DFT results

| Formula | Space group | Case | Functional | Average volume per atom [Å3/atom] | experimental value |
|---|---|---|---|---|---|
| Ta2TiN3 | P-6m2 | at 4 GPa | SevenNet-l3i5 (machine-learned potential) | 10.5 | - |
| MoReS4 | P-6m2 | pressure: 6 GPa | r2SCAN+rVV10 | 16.4 | - |
| PbF4 | I4/mmm | pressure: 8 GPa | vdW-DF-cx | 12.9 | PbF4 (I4/mmm) at ambient pressure: volume 14.48 Å³/atom (diffraction) |
| SnGeInSb3Te8 | Pm | - | PET-OMat-S (machine-learned potential) | 31.7 | - |